Calculated properties

- Mn2Fe3Co2, (110) film, about 11 Å thick (on the ordered crystal's own axes), with Pd for the outermost Co: EV93 work function 3.9 eV
- CaPt4Ag (F-43m, no. 216), neutral H at an interstitial site, 24-atom cell, chemical potentials of the pure elements: BLYP (remark: doubtful: it includes the strain energy of another functional's geometry) defect formation energy 0.8 eV
- Hf2Pt2InBi (I-42d), neutral Bi-on-Hf antisite, 24-atom cell: PBEsol calculated widest gap near the Fermi level 0.655 eV, calculated gap between filled and empty levels 0.000 eV
- In2GaAl3As6 (P3m1, no. 156), In-site Ge (site 2 of 2), 1 of 8 replaced: PBEsol substitution energy 0.8 eV
- Ti5NiGa4 (1 1 0) (P4/mmm, no. 123), 7.8 Å thick film: r²SCAN+rVV10 (remark: doubtful: it includes the strain energy of another functional's geometry) surface energy 1.9 J/m2
- BeCdHg6Se8 (P-42m), neutral Hg interstitial, 32-atom cell: PBEsol largest shift of a host atom 0.454 Å
- NiBiF5 (C2/c, no. 15), Bi-site Si, 1 of 4 replaced: r²SCAN+rVV10 (remark: not the ground state; doubtful: it includes the strain energy of another functional's geometry) substitution energy -0.1 eV
- FeCo2Pt, (100)-oriented film, approx. thickness 7 Å, Cu instead of the outermost Fe: PBEsol mean distance to the nearest neighbour 2.473 Å, height between the outermost atoms 5.469 Å, distance from a replaced site to the nearest atom of the rest of the film 2.529 Å
- lithium monoarsenide (P2_1/c, no. 14): WC volume 18 Å³/atom; vs measured: volume 18.01 Å³/atom (diffraction)
- Sr3AlO (Pm-3m, no. 221), O-site Cl, 1 of 8 replaced: HSE06 (remark: doubtful: it includes the strain energy of another functional's geometry) substitution energy 2.3 eV
- SrHfP2 (R3m, no. 160): r2SCAN density of states within about 0.4 eV of the Fermi level 0.127 states/eV per atom
- zinc-blende aluminum arsenide (F-43m, no. 216), Al-site Nb, 1 of 27 replaced: PBEsol (remark: doubtful) calculated widest gap near the Fermi level 0.771 eV; vs measured: undoped AlAs (F-43m): band gap 2.16 eV (298 K)
- Ba2Cu2HfS5 (C2/m, no. 12), neutral vacant S site (next to 1 Cu), 30-atom cell, chemical potentials of the pure elements: r²SCAN+D3(BJ) defect formation energy 4.1 eV
- Cs2PdH4 (1 0 0) (P4_2/mnm, no. 136), 9.2 Å thick film: BEEF-vdW (remark: doubtful: it includes the strain energy of another functional's geometry) surface energy 0.2 J/m2
- Ba3V2O3S4 (P6_3, no. 173), vanadium-site Nb (3-fold site), 1 of 4 replaced: LDA density of states within about 0.4 eV of the Fermi level 0.282 states/eV per atom, spin polarisation near the Fermi level 68.65 %, net spin moment of the cell 3.221 μB, largest spin moment on one atom 1.440 μB
- WMo2VTe8 (P3m1), neutral Te vacancy (site 6 of 8), 36-atom cell: PBEsol+DMFT largest lasting moment of a d shell in the paramagnet 1.395 μB, largest instantaneous moment of a d shell 2.266 μB
- Heusler MgNi2In (1 1 0) (Fm-3m, no. 225), 8.6 Å thick film: PBEsol density of states within about 0.2 eV of the Fermi level 0.511 states/eV per atom
- BaScIrO6 (11-20) (P312, no. 149), 10.6 Å thick film: HSE06 largest spin moment on one atom 1.388 μB
- Hf2TiIrO8 (1 0 0) (Cmm2, no. 35), 10.0 Å thick film: HSE06 (remark: doubtful: it includes the strain energy of another functional's geometry) surface energy 1.3 J/m2
- MgP2 (P4_32_12, no. 96), P-site Te (site 1 of 2), 1 of 32 replaced: AM05 calculated widest gap near the Fermi level 1.094 eV, calculated gap between filled and empty levels 0.000 eV
- RbFeO6I (P312), (11-20) surface, 5.0 Å film: vdW-DF-cx net moment 0.4 μB/atom
- YIn3 (C2/m, no. 12), neutral In-on-Y antisite defect (site 2 of 2), supercell of 36 atoms: PBEsol density of states within about 0.4 eV of the Fermi level 0.427 states/eV per atom
- PtCu3 (Pm-3m): AM05 volume 12 Å³/atom
- Ba2ZnO3 (C2/c), Co substituting for Zn, 1 in 4: TM (remark: doubtful: it includes the strain energy of another functional's geometry) substitution energy 1.1 eV
- Nb2Mo3Si10 (Fmmm, no. 69), neutral Mo-on-Nb antisite defect, 45-atom cell, chemical potentials of the pure elements: r2SCAN defect formation energy -0.1 eV
- Rb2SiH5F (1 0 0) (I4mm, no. 107), 5.7 Å thick film: HLE17 ionization energy 5.9 eV
- BaGa (11-20) (P6_3/mmc, no. 194), 8.4 Å thick film: HSE06 (remark: doubtful: it includes the strain energy of another functional's geometry) surface energy 0.6 J/m2
- CoNiSi2 (P2_1, no. 4): LDA (remark: doubtful: it includes the strain energy of another functional's geometry) energy of formation -0.7 eV/atom
- Sc2LiAgSe4 (Ima2, no. 46): PBEsol energy of formation -1.3 eV/atom
- SrPtCuZn (R3m, no. 160): r²SCAN+D3(BJ)-ATM (remark: doubtful) density of states within about 0.4 eV of the Fermi level 0.338 states/eV per atom
- ScAsS4 (P-1, no. 2): rev-vdW-DF2 hole mass (harmonic mean over directions) 1.274 m_e
- Cs2CoS2F (P-3m1, no. 164), neutral native F interstitial, supercell of 24 atoms: BEEF-vdW net spin moment of the cell 1.001 μB, largest spin moment on one atom 0.119 μB